DFT results

Compound, Space group, System, Method, Remark, Result, experiment
CdHg3ZnSe5, Imm2, -, GGA-PBEsol, -, "polycrystalline shear modulus in the Voigt-Reuss-Hill approximation 16.30 GPa; VRH-averaged elastic modulus E 44.42 GPa; polycrystalline Poisson's ratio ν (Hill average) 0.363; speed of sound (longitudinal, polycrystalline) 3.253 km/s; polycrystalline shear wave velocity 1.510 km/s; elastic-constant Debye temperature T_D 168.2 K", -
scheelite-type lutetium orthovanadate, "I4₁/a, no. 88", -, HSE06 hybrid DFT, -, calculated widest gap in the density of states around E_F 4.154 eV; calculated energy of the lowest unoccupied state relative to the highest occupied state 4.154 eV, LuVO4 (I41/amd): band gap 3.79 eV (normal-incidence reflectance maximum)
Ni₂SnSe₃, "P3̄m1, no. 164", -, MACE-MPA-0 (machine-learned potential), without LO-TO splitting, highest Γ-point phonon frequency 242 cm^-1, -
Ni₅PtCo(112̄0) surface, "R3m, no. 160", 5.1 Å thin film, r2SCAN meta-GGA, doubtful: it includes the strain energy of another functional's geometry, E_surf 2.19 J m-2, -
Ra₂TeH₂, -, "thin (101)-oriented layer, around 8 Å in thickness, indices relative to the ordered structure's axes, outermost H exchanged for I", HSE12s, -, conduction band minimum below the vacuum level 1.77 eV, -
ZnSnCdO₃(010) surface, "P2₁/m, no. 11", 6.6 Å thin film, HSE06 hybrid DFT, -, conduction band minimum below the vacuum level 3.56 eV, -
Zn₂Cd₅Se₇, "R3m, no. 160", "point defect Te_Se (site 3 of 7), 1 out of 21", HSE06 hybrid DFT, -, calculated widest gap in the density of states around E_F 1.575 eV; calculated energy of the lowest unoccupied state relative to the highest occupied state 1.575 eV, -
CoLi₂GeS₄, "Pc, no. 7", "point defect Al_Co, 1 out of 4", PBE0-1/3, -, calculated energy of the lowest unoccupied state relative to the highest occupied state 2.716 eV; net spin magnetic moment per cell 8 Bohr magnetons; largest atomic spin magnetic moment 2.652 Bohr magnetons, -
Pd₄Hf₃Mg, "P4/mmm, no. 123", "point defect Nᵢ×, 32-site supercell", r2SCAN meta-GGA, -, DOS near E_F (about ±0.4 eV) 0.673 states/eV per atom, -
CoCaF₄(001) surface, "I4₁/a, no. 88", 10.9 Å thin film, r²SCAN+rVV10, -, conduction band minimum below the vacuum level 3.62 eV, -
AlYLa₂O₆, "R3̄, no. 148", "point defect Ca_Y, 1 out of 4", AM05, doubtful: it includes the strain energy of another functional's geometry, substitution energy E_sub 3.57 eV, -
In₂Sc₃Mg(110) surface, "P4/mmm, no. 123", 7.5 Å thin film, SCAN+rVV10, -, calculated band gap 0.00 eV, -
Mo₂TiSiC₄(112̄0) surface, "P3m1, no. 156", 8.3 Å thin film, HSE06 hybrid DFT, doubtful: this k-mesh is coarse for a metal, conduction band minimum below the vacuum level 4.02 eV, -
Ga₅Co₂Ba(100) surface, "Immm, no. 71", 4.0 Å thin film, GGA-PBEsol, -, E_surf 1.12 J m-2, -
Al₆Ru, "Cmcm, no. 63", "point defect Pd_Al (site 3 of 3), 1 out of 24", BEEF-vdW, -, substitution energy E_sub -0.89 eV, -
CsRb4I5, Immm, "(100) surface, 7.8 Å film", HSE06 hybrid DFT, -, conduction band minimum below the vacuum level 1.61 eV, -
Rh₂Ta(001) surface, "Cmcm, no. 63", 9.7 Å thin film, r2SCAN meta-GGA, -, nearest-neighbor distance averaged over all atoms 2.635 angstrom; film thickness measured between the outermost atomic centers 7.831 angstrom; separation of the closest pair of atoms 2.580 angstrom, -
NbTaHf₂C₄, "R3̄m, no. 166", "point defect v_Hf×, 32-site supercell", SOGGA11, -, DOS near E_F (about ±0.4 eV) 0.228 states/eV per atom, -
TiZr₂HfS₈, "P2, no. 3", "two-dimensional crystal, 2 ML", PET-MAD-S 1.6+D3(BJ) (machine-learned potential), -, energy of cleavage 0.39 J m-2, -
hexagonal gallium(II) sulfide, -, "point defect Zn_S, 1 out of 16", rVV10, -, substitution energy E_sub 3.15 eV, -
VMnCoS₄, "Cm, no. 8", -, PET-OMat-S (machine-learned potential), -, "polycrystalline shear modulus in the Voigt-Reuss-Hill approximation 72.23 GPa; VRH-averaged elastic modulus E 174.2 GPa; maximum phonon frequency at Γ (simulation cell) 429.1 cm^-1; energy of mixing ΔE_mix (reference states: CoV₂S₄ and CoMn₂S₄, both in space group C2/m) -11.26 meV per atom; polycrystalline Poisson's ratio ν (Hill average) 0.206; speed of sound (longitudinal, polycrystalline) 6.308 km/s", -
MgCs₂Cl₄(100) surface, "I4/mmm, no. 139", 12.6 Å thin film, GGA-PBEsol, -, conduction band minimum below the vacuum level 1.59 eV, -
Mn₂YPN(100) surface, "Cmcm, no. 63", 3.6 Å thin film, SOGGA, doubtful, DOS near E_F (about ±0.2 eV) 0.882 states/eV per atom, -
Nb₃TeCl₇, -, two-dimensional crystal, HSE06 hybrid DFT, -, calculated widest gap in the density of states around E_F 1.679 eV; calculated energy of the lowest unoccupied state relative to the highest occupied state 1.679 eV, -